crystal	symmetry	case	method	remark	computed energy gap [eV]	experiment
VAsO₅	Pmn2₁	-1.5% (001) biaxial strain	LDA	-	1.56	-
cubic BaZrO3	Pm-3m	started as Amm2	r2SCAN	-	3.73	band gap = 4.97 eV (powder, 295 K, diffuse reflectance)
TaLaPb₂O₆	Amm2	-	PBE0@PBE	-	4.64	-
Sn4Ge3Si3	Imm2	-	PBEsol	-	0.00	-
NbSeTe	P-6m2	on the lattice of ReSeTe	PBE+D3(BJ)	-	0.00	-
PtRu₂	P6₃/mmc	-	r2SCAN	-	0.00	-
C14 Laves phase Li₂Ca	P6₃/mmc	keeping the CaMg₂ lattice	PBE	-	0.00	-
TiHfI₈	P2	-	PBE+D3(BJ)	-	1.00	-
Se	P3₂21	-	HSE06@PBE	-	1.86	Se (hexagonal (grey, metallic), P3121): band gap = 1.79 eV (300 K)
Co2PI	P-6m2	-	revPBE	-	0.00	-
Pd₃Co₃FeMn	P4mm	+0.8% (001) biaxial strain	RPBE	-	0.00	-
Ge2Sb2Te5	Cm	-	LDA	doubtful: the gap is so narrow that the bands may be crossed or inverted	0.08	Ge2Sb2Te5 (amorphous): optical gap = 0.7 eV (approximate)
Pb₂Cs₂Br₃I₃	Cmmm	+1.5% (010) biaxial strain	PBE0@PBE	-	2.66	Pb2Cs2Br3I3 (alloy, Pnma): band gap = 2.17 eV (film, 295 K, optical absorption)
SiGeO₄	P2₁/c	under biaxial strain of +2.25% in the (001) plane, other dimensions fixed	HSE06@PBE	-	4.52	-
14H-SiC	P3m1	-1.5% (101̄0) biaxial strain	HSE06@PBE	-	2.63	unstrained SiC (4H, P63mc): band gap = 3.1 eV (298 K)
GaCuSeTe	Cc	-	PBEsol	doubtful: the gap is so narrow that the bands may be crossed or inverted	0.04	GaCuSeTe (I-42d): band gap = 1.5 eV (film, optical transmittance and reflectance)
In2O	Pn-3m	-	revPBE+D3(BJ)	-	0.00	-
wurtzite InP	P6₃mc	-	WC	-	0.51	InP (P63mc): band gap = 1.42 eV (nanostructure, 300 K, photoluminescence)
Li₂Na₂OTe	R3̄m	-	PBE	-	0.23	-
TiPbSb₂	R3m	uniaxial strain ε = -1.2% along [0001]	vdW-DF-cx	-	0.00	-
WCa₂N₂	C2/m	+3% (100) biaxial strain	LDA	-	0.00	-
CrAuO₂	C2/m	-	HSE06	doubtful: the k-points may have missed a band edge, or a crossing of bands	2.15	-
SnMoS₄	Cmmm	-	r2SCAN	-	0.00	-
rock-salt AgBr	Fm-3m	-	PBE	-	0.69	band gap = 2.5 eV (powder, UV-vis diffuse reflectance)
Ge₄SSe₂Te	Pm	-	rSCAN	-	0.74	-
MoWS₂Se₂	P6̄m2	under biaxial strain of +3% in the (0001) plane, other dimensions fixed	PBEsol	doubtful: the gap is so narrow that the bands may be crossed or inverted	0.06	MoWS2Se2 (alloy, P63/mmc): optical gap = 1.74 eV (nanostructure, UV-Vis absorbance)
MnCdTe₂	Cm	uniaxial strain ε = +3% along [100]	HSE06	-	2.17	unstrained MnCdTe2 (alloy, F-43m): band gap = 2.2 eV (293 K, optical absorption edge)
Ba2ZrTiO6	Fm-3m	+2% uniaxial strain along [001]	HSE06	-	3.87	unstrained Ba2ZrTiO6 (alloy, Pm-3m): band gap = 3.3 eV (diffuse reflectance)
Hf₄Sr₂PbBaO₁₂	I4/mmm	at 10 GPa	PBE0@PBE	-	5.83	-
LiAgClBr	P3m1	+1% (101̄0) biaxial strain	HSE06@PBE	-	3.36	-
cubic LaAlO3	Pm-3m	-3% uniaxial strain along [110]	GW (G₀W₀@PBE)	-	4.46	unstrained LaAlO3 (R-3c): band gap = 5.6 eV (single crystal, optical measurement)
Sn₂ZnNi	P3̄m1	at 5 GPa	LDA	-	0.00	-